Benchmark for K2InP2S7 (C2/m)

Volume. In the lab it is 25.31 Å³/atom (100 K, diffraction). Calculations give 25.33 Å³/atom with r2SCAN+rVV10.